DFT results

- MgNa₄Si₂Se₆ [C2, monoclinic]: r²SCAN B0 31 GPa
- lithium praseodymium antimonide (LiPrSb) [Pnma, orthorhombic]: r²SCAN (remark: 4f moments left out) max. atomic moment 0.16 Bohr magnetons, saturation magnetic polarisation Js 0.00 T, absolute spin polarisation at the Fermi level 0.00 %, energy gain of the FM state over the most stable alternative spin configuration -9 meV per magnetic atom
- MnIr4 [I4/m], (101) surface: r²SCAN surface energy γ 2.80 J/m2
- cadmium zinc telluride (CdZn₂Te₃) [Cc, monoclinic]: G0W0 with spin-orbit coupling calculated bandgap energy 1.96 eV
- triclinic Na₄P₄O₁₂·4H₂O: r²SCAN+rVV10 calculated bandgap energy 5.94 eV
- MnPd₄ intermetallic [I4/m, tetragonal], double counting: fixed, kelvin: 600: r²SCAN+DMFT at 600 K with a fixed double counting, paramagnetic DMFT-calculated electronic gap of the paramagnet 0.0 eV, largest persistent on-site moment along one axis in the paramagnetic DMFT solution 4.20 Bohr magnetons, maximum root-mean-square z component of the instantaneous local moment in DMFT 4.24 Bohr magnetons
- Ni2RhP [I-4]: r²SCAN (remark: the magnetic order is undecided) magnetic moment per atom 0.00 Bohr magnetons per atom
- CaAl2O4 [P21/m]: derived from the RPA on the volume (on r²SCAN's orbitals) density (RPA) 3.598 g/cm^3 [experiment: CaAl2O4 (orthorhombic): density 2.98 g/cm³ (single crystal)]
- mercury cadmium zinc selenide (Hg₂Cd₂ZnSe₅) [I4̄m2, tetragonal]: G0W0 with the Wannier-Mott model (from r²SCAN) (remark: with the binding by the Wannier-Mott model) calculated G0W0+BSE optical gap 0.71 eV, lowest zero-momentum exciton energy EX (G0W0/BSE) 0.71 eV
- Al2Si2O7 [C2/c]: G₀W₀@r²SCAN calculated min. direct gap (G0W0, incl. SOC) 8.88 eV, calculated energy difference between the lowest direct and fundamental quasiparticle gaps (G₀W₀ including spin–orbit coupling) 0.00 eV
- lithium calcium hydride (LiCaH) [P4/nmm, tetragonal]: r²SCAN calculated bandgap energy 0.00 eV
- copper aluminum molybdenum oxide (CuAlMo₂O₈) [C2/c, monoclinic]: HSE06 calculated smallest direct gap 1.54 eV, calculated fundamental gap including spin–orbit effects 1.31 eV
- rubidium lithium mercury sulfide (RbLiHgS₂) [I4̄m2, tetragonal]: AMSET (on r²SCAN's bands) μe in the photovoltaic cell 52.8 cm² V⁻¹ s⁻¹, hole mobility (μh) of the cell's absorber 6.6 cm² V⁻¹ s⁻¹
- barium calcium iodide (Ba₂CaI₆) [P2₁/c, monoclinic]: r²SCAN+rVV10 average volume per atom 41.9 Å3/atom
- strontium bismuth osmium oxide (Sr₂BiOsO₆) [C2/m, monoclinic]: r²SCAN calculated smallest direct gap 1.36 eV, calculated fundamental gap including spin–orbit effects 0.77 eV
- wurtzite-stannite MgCu₂SiSe₄: r²SCAN+rVV10 magnetic moment per atom 0.00 Bohr magnetons per atom
- V₂MnAg₂SrO₈ [C2/c, monoclinic], transition: Curie: HSE06 fit to orders mean-field estimate of the Curie point from Jij fitted to HSE06 spin-configuration energies 2 K, θCW (HSE06, fit to magnetic configurations) 2 K, magnon bandwidth W from a fit to HSE06 energies of magnetic configurations 0.000 meV
- Y2SeS2 [Pnma], (301) surface: r²SCAN surface energy γ 0.69 J/m2
- Ti₂Ag intermetallic [I4/mmm, tetragonal]: r²SCAN E_f -0.05 eV atom⁻¹ [experiment: formation enthalpy -6.901 kJ/mol (powder, direct synthesis calorimetry)]
- iron lead germanide (Fe₃PbGe₂) [Cmmm, orthorhombic]: r²SCAN E_f 0.14 eV atom⁻¹
- α-cadmium sulfate: r²SCAN E_f -1.53 eV atom⁻¹ [experiment: formation enthalpy -935 kJ/mol, or -1.62 eV/atom (298 K)]
- ZnSc3N2 [P63/mmc]: r²SCAN B0 125 GPa
- K₃SbS₃ (potassium thioantimonite) [P2₁3, cubic], (100) surface plane: r²SCAN+rVV10 surface energy γ 0.33 J/m2
- spiroffite-type Co₂Te₃O₈: r²SCAN+U magnetic moment per atom 0.00 Bohr magnetons per atom
- MnTl₃ intermetallic [P4₂/mnm, tetragonal]: r²SCAN B0 36 GPa
- Ta4MoFe [P4/mmm]: r²SCAN E_f -0.10 eV atom⁻¹
- magnesium iron chromium oxide (MgFeCrO₄) [Imma, orthorhombic]: G₀W₀@HSE06 spin-conserving Eg^dir (G0W0/HSE06) 3.63 eV, CBM exchange splitting (G0W0, HSE06 starting point) 1.95 eV, bandgap from single-shot GW on top of HSE06 3.63 eV, VBM exchange splitting ΔEex (G₀W₀/HSE06) 0.65 eV
- Mg₂Si₂As₃P [C2, monoclinic]: r²SCAN B0 69 GPa
- scandium copper arsenide (ScCu₂As₂) [P3̄m1, trigonal]: r²SCAN D_calc 6.25 g/cm^3, energy relative to competing phases 10 meV atom⁻¹, cohesive energy per atom 4.14 eV atom⁻¹, DOS at EF 0.40 per eV per atom
- Na3SbTe3 [P213]: HSE06 calculated bandgap energy 2.12 eV
- HgCuAgSiS₄ [I4̄, tetragonal]: AFQMC on cohesion (with the RPA's size correction) auxiliary-field QMC cohesive energy E_coh 3.45 eV atom⁻¹, relative correlation contribution to the cohesive energy 48 %
- Cu6I5Br [Cm], (101) surface: r²SCAN+rVV10 surface energy γ 0.25 J/m2